First-principles data

compound	symmetry	case	functional	remark	result	measured
cubic ordered Zr₀.₅Ti₀.₅V₂	F4̄3m, No. 216	-	AM05	-	DOS within ~0.2 eV of EF 2.026 states/eV per atom	-
cubic InPtZr	F4̄3m, No. 216	-	HSE06 hybrid DFT	-	DOS within ~0.2 eV of EF 1.583 states/eV per atom	-
rhombohedral Cr₂Ti₃	R3̄m, No. 166	in the Ti₃Mo₂ lattice	DFT (PBEsol)	-	DOS within ~0.2 eV of EF 1.012 states/eV per atom	-
NiCu7	Fm-3m	on the lattice of PdCu7	r2SCAN meta-GGA	-	DOS within ~0.2 eV of EF 0.320 states/eV per atom; largest single-site spin moment (m_max) 0.000 μB	-
rhombohedral AgInTe₂	R3m, No. 160	-	PBEsol+D3(BJ)	-	DOS within ~0.2 eV of EF 0.171 states/eV per atom; Fermi-surface average of vF 3.782 10⁵ m/s	-
tetragonal Ag₄CaMg₂	I4/mmm, No. 139	-	DFT-LDA	doubtful	DOS within ~0.2 eV of EF 0.335 states/eV per atom	-
tetragonal LuNi₂Si₂	I4/mmm, No. 139	[100] axis strained uniaxially by -2%	HSE03+SOC	-	DOS within ~0.2 eV of EF 0.458 states/eV per atom; strain energy 3.338 meV per atom; axial stress under uniaxial loading (tensile positive) -3.718 GPa	-
trigonal HfSeTe	P3̄m1, No. 164	-	optB88-vdW	-	DOS within ~0.2 eV of EF 0.241 states/eV per atom	-
AlB2-type B₂Zr	-	-	TPSS	-	DOS within ~0.2 eV of EF 0.101 states/eV per atom	-
tetragonal MgSnTa₂	P4/mmm, No. 123	-	HSE06 hybrid DFT	-	DOS within ~0.2 eV of EF 0.336 states/eV per atom; Fermi-surface average of vF 5.723 10⁵ m/s	-
orthorhombic H₂HfSe	Pmn2₁, No. 31	[100] axis strained uniaxially by +1%	DFT (PBEsol)	-	DOS within ~0.2 eV of EF 0.009 states/eV per atom; strain energy 0.779 meV per atom; axial stress under uniaxial loading (tensile positive) 2.131 GPa	-
trigonal CGe₃Si₂	P3m1, No. 156	-	SCAN	-	DOS within ~0.2 eV of EF 0.068 states/eV per atom	-
orthorhombic MgNZr₃	Pmmm, No. 47	-3.6% [100] uniaxial strain, lateral dimensions fixed	DFT-LDA	-	DOS within ~0.2 eV of EF 0.670 states/eV per atom	-
Mg3Cd	Fm-3m	-	DFT (PBEsol)	-	DOS within ~0.2 eV of EF 0.387 states/eV per atom; Fermi-surface average of vF 11.27 10⁵ m/s	-
tetragonal CuZn₃	I4/mmm, No. 139	-	DFT (PBEsol)	-	DOS within ~0.2 eV of EF 0.238 states/eV per atom; Fermi-surface average of vF 10.98 10⁵ m/s; isotropically averaged Drude plasma energy 8.949 eV; ωp (basal plane) 9.089 eV; Drude plasma energy ħω_p along the c axis 8.663 eV; direction-averaged resistivity scaling figure of merit (ρ0λ) 8.559 10⁻¹⁶ Ω m²	-
hexagonal ordered W₀.₄Mo₀.₆C	P6̄m2, No. 187	-	r2SCAN meta-GGA	-	DOS within ~0.2 eV of EF 0.178 states/eV per atom	-
CsCl-type InPd	-	+2.25% [111] uniaxial strain, lateral dimensions fixed	WC	-	DOS within ~0.2 eV of EF 0.381 states/eV per atom; Fermi-surface average of vF 9.327 10⁵ m/s	-
BaPt2As	I-42d	-	OFR2	doubtful	DOS within ~0.2 eV of EF 0.296 states/eV per atom	-
tetragonal InLa₂MgN	P4/mmm, No. 123	-	DFT (PBEsol)	-	DOS within ~0.2 eV of EF 0.368 states/eV per atom; VRH shear modulus G 44.78 GPa; Hill Young's modulus EH 111.4 GPa; second-order elastic constant C11 154.4 GPa; second-order elastic constant C12 25.19 GPa; second-order elastic constant C13 52.31 GPa	-
tetragonal Lu₂RhZr	P4/mmm, No. 123	in the Hf₂ZrRh lattice	HSE06 hybrid DFT	-	DOS within ~0.2 eV of EF 0.810 states/eV per atom; Fermi-surface average of vF 3.835 10⁵ m/s	-
cubic MnPt	Pm3̄m, No. 221	-	r2SCAN+SOC	not the ground state	DOS within ~0.2 eV of EF 0.392 states/eV per atom; largest single-site spin moment (m_max) 4.102 μB; maximum absolute m_orb over all atomic sites 0.066 μB	MnPt (P4/mmm): ordered moment = 4.3 μB (powder, for Mn, 295 K, neutron diffraction)
tetragonal AuBiSr	I4₁md, No. 109	-	r2SCAN meta-GGA	-	DOS within ~0.2 eV of EF 0.336 states/eV per atom	-
TaNi5Al4	P4/mmm	-	r2SCAN meta-GGA	-	DOS within ~0.2 eV of EF 0.541 states/eV per atom	-
RhPtGe	F-43m	-	AM05+SOC	-	DOS within ~0.2 eV of EF 0.372 states/eV per atom; Fermi-surface average of vF 7.703 10⁵ m/s	-